Computed values

formula; space group; system; functional; remark; result; expt.
LiCr2VO6; R3; -; DFT-PBE; -; "calculated density 4.43 g cm⁻³; formation energy with respect to competing phases 66 meV per atom; cohesive energy per atom 5.51 eV per atom"; -
CuCo2O3; P-3m1; -; r2SCAN+U; -; "calculated density 6.42 g cm⁻³; formation energy with respect to competing phases 111 meV per atom; electronic density of states at the Fermi level N(EF) 0.09 per eV per atom"; -
CsVSe2; P-1; -; r2SCAN+rVV10; -; volume 33.0 Å³ per atom; -
Si5B2S; I-42m; -; DFT-PBE; -; "shear modulus 79 GPa; elastic modulus (E) 191 GPa"; -
LaHgCd; P63/mmc; -; DFT-PBEsol; -; net spin moment 0.00 μB/atom; -
SiO2; I41/amd; -; DFT-r2SCAN; -; volume 20.1 Å³ per atom; SiO2 (P3121): volume 12.58 Å³/atom (diffraction)
W3MoB2; Cmmm; ISPIN = 1; DFT-r2SCAN; -; "shear modulus 171 GPa; elastic modulus (E) 438 GPa"; -
orthorhombic LuF3; -; -; DFT-r2SCAN; -; "calculated density 8.31 g cm⁻³; formation energy with respect to competing phases -1005 meV per atom; cohesive energy per atom 6.13 eV per atom"; density 8.44 g/cm³
TmRu3B2; P6/mmm; -; DFT-r2SCAN; -; formation enthalpy -0.53 eV per atom; -
Ba2La2Cu2ZnSiO10; Aea2; -; DFT-r2SCAN; -; "calculated density 6.27 g cm⁻³; formation energy with respect to competing phases 106 meV per atom; cohesive energy per atom 5.56 eV per atom"; -
NaHS; P2_1/m; -; DFT-HSE06; -; calculated band-gap energy 4.49 eV; -
Na2HgPb; P6_3/mmc; -; DFT-r2SCAN; -; volume 28.7 Å³ per atom; -
LaNiPO; P4/nmm; -; r2SCAN+rVV10; -; net spin moment 0.00 μB/atom; -
Rb5NaSe3; Amm2; -; r2SCAN+rVV10; -; formation enthalpy -1.25 eV per atom; -
VReCl6; Fm-3m; -; r2SCAN+rVV10; -; "max. atomic moment 2.34 μB; saturation magnetic polarisation Js 0.00 T; energy advantage of parallel spin alignment over the best alternative arrangement -210 meV per magnetic atom"; -
Ga2AlS3Cl3; Pc; -; DFT-PBE; -; volume 28.8 Å³ per atom; -
Pd3Te4; R-3m; -; vdW-DF-cx; -; net spin moment 0.00 μB/atom; -
Tl2Pt3S4; Fmmm; -; DFT-r2SCAN; -; net spin moment 0.00 μB/atom; -
Mn5F12; P-1; -; DFT-r2SCAN; -; calculated band-gap energy 0.00 eV; -
ZrWN3; Cmcm; -; DFT-r2SCAN; -; net spin moment 0.00 μB/atom; -
VOF; P-6m2; -; DFT-PBE; -; formation enthalpy -2.44 eV per atom; -
CoFeO(AsO4); C2/c; -; a study of an altermagnet's splitting in HSE06 (with r2SCAN+U's k-mesh correction); from a coarse k-mesh; average altermagnetic spin splitting (HSE06) 0.074 eV; -
Fr3AuSn4; P-4m2; -; DFT-r2SCAN; -; net spin moment 0.00 μB/atom; -
Cs2C7N10; P1; -; DFT-HSE06; -; calculated direct band gap 3.40 eV; -
NaLiMg2N2; P4/nmm; -; DFT-r2SCAN; -; volume 12.2 Å³ per atom; -
IrVO4; P2_12_12; ISPIN = 1; r2SCAN+rVV10; -; "calculated density 8.70 g cm⁻³; cohesive energy per atom 5.78 eV per atom"; -
AgScSe2; Pccn; -; DFT-HSE06; -; calculated band-gap energy 1.72 eV; -
GdPd2Hg; Fm-3m; -; DFT-PBE; -; volume 19.9 Å³ per atom; -
Lu2Si2O7; C2/m; -; DD-r2SCANH with spin-orbit coupling; -; calculated band-gap energy 8.23 eV; optical gap 7.15 eV (10 K, exciton peak in synchrotron VUV luminescence excitation)
NaCl-type HgO; -; -; r2SCAN+rVV10; -; "calculated density 12.74 g cm⁻³; formation energy with respect to competing phases 134 meV per atom; cohesive energy per atom 2.11 eV per atom; electronic density of states at the Fermi level N(EF) 0.30 per eV per atom"; "HgO (Pnma): cohesive energy 401.32 kJ/mol, or 2.0797 eV per atom (298 K); HgO (montroydite, orthorhombic, Pnma): density 11.14 g/cm³"
pyrochlore Lu2V2O7; Fd-3m; -; r2SCAN+U; -; net spin moment 0.18 μB/atom; net moment 0.176 μB/atom (at 5 K, by magnetisation measurements, on a polycrystal)
ScRh3C; Pm-3m; (221)-oriented surface; DFT-r2SCAN; -; surface energy 2.20 J m-2; -